DFT results

* Al2BRh6 (111) [Fm-3m, no. 225], 9.0 Å film: r2SCAN+SOC specific surface energy 1.98 J/m2
* Hf2RhTi3 [R-3m, no. 166], V_Ti[0] center, 24-atom cell: WC average DOS within approximately ±0.4 eV of the Fermi level 1.237 states/eV per atom
* CrNbV2 [C2/m, no. 12]: r2SCAN bulk modulus B 199 GPa
* Cd3Mg3STe5 [P3m1, no. 156], V_Cd[0] center (next to 4 Te), 48-atom cell: rMS-RPBEl computed maximum gap around the Fermi energy 0.929 eV, computed E_gap (HOMO-LUMO) 0.000 eV
* Be3ZnO4 [I-42m], (100) surface, 6.0 Å film: HISS E_vac − E_CBM 5.68 eV
* CRu3Zr [Pm-3m, no. 221], Ta_Zr center, 1 in 8: HSE06 average DOS within approximately ±0.4 eV of the Fermi level 0.217 states/eV per atom
* AgPt3Sn4Sr2 [P-4m2, no. 115], Ag_Pt[0] center (4-fold site), 30-atom cell, from the pure elements: PBEsol formation energy 0.74 eV
* Zn2Sn2BiAsSb2 [P1]: SG4 average DOS within approximately ±0.4 eV of the Fermi level 0.081 states/eV per atom, excess enthalpy over a mechanical mixture of Cc ZnSnAsSb and Cc ZnSnBiSb 6.592 meV per atom
* F6In2MnZn [Fm-3m, no. 225], Sb_Mn center, 1 in 4: PBEsol (remark: doubtful: the moment doesn't fit the electron count, so bands are partly filled on this k-mesh) computed maximum gap around the Fermi energy 1.410 eV, computed E_gap (HOMO-LUMO) 0.000 eV
* beta-B2CaH8 [P4_2/m, no. 84], Y_Ca center, 1 in 4: r2SCAN energy of substitution 1.47 eV
* ordered InP0.625Sb0.375 [Pm, no. 6], O_i[0] center, 32-atom cell: PBEsol computed E_gap (HOMO-LUMO) 0.000 eV
* Ag3KTe2 [C2/m, no. 12]: PBEsol volume 26.6 Å^3/atom [experiment: volume = 27.66 Å³/atom (diffraction)]
* BaMgO2 [Pnma, no. 62]: MACE-MPA-0 (machine-learned potential) formation enthalpy -2.65 eV atom⁻¹
* PtSn4 [P4/nbm], (001) surface, 11.2 Å film: r2SCAN work function φ 4.41 eV [experiment: PtSn4 (orthorhombic PtSn4, Ccce): work function = 4.7 eV (film, (010) face, photoemission secondary electron cut-off)]
* ordered Cd0.5Hg0.5S0.25Se0.75 (11-20) [P3m1, no. 156], 4.3 Å film: r2SCAN ionisation energy 5.95 eV
* GePdS2Te [C2/m, no. 12]: mBEEF conduction-band effective mass 0.67 m_0
* Al3Hf2Ru (10-10) [P6_3/mmc, no. 194], 13.6 Å film: vdW-DF-cx average DOS within approximately ±0.2 eV of the Fermi level 0.809 states/eV per atom
* ordered BeHg0.5Zn0.5S2 [Cm, no. 8], Li_i[0] center, 32-atom cell: rev-vdW-DF2 total spin moment per cell 0.925 μ_B, largest local magnetic moment (spin contribution) 0.205 μ_B
* A15 Cr3Ir: MS1 average DOS within approximately ±0.4 eV of the Fermi level 1.262 states/eV per atom
* Ta2Fe3Sn [P63/mmc], Ga substituting for Sn, 1 in 6: r2SCAN lattice constant a 4.944 Å, c-axis lattice parameter 8.290 Å, avg. dopant–NN distance (6 neighbors) 2.494 Å, change in average atomic volume -1.551 %
* Rh2TaV5 [P-4m2, no. 115], Ta_Rh[0] center, 32-atom cell, from the pure elements: PET-MAD-S 1.6 (machine-learned potential) formation energy 1.65 eV
* Ca4Al6O13 [I-43m], As substituting for O (3-fold site), 1 in 26: optB86b-vdW (remark: doubtful) computed maximum gap around the Fermi energy 1.397 eV
* PbTiO3 [P21/m], Sb substituting for Pb, 1 in 6: DD-RSH-CAM (remark: doubtful) computed maximum gap around the Fermi energy 2.795 eV
* LaSSeY [R3m, no. 160]: r2SCAN+SOC (remark: doubtful: it includes the strain energy of another functional's geometry) formation enthalpy -2.27 eV atom⁻¹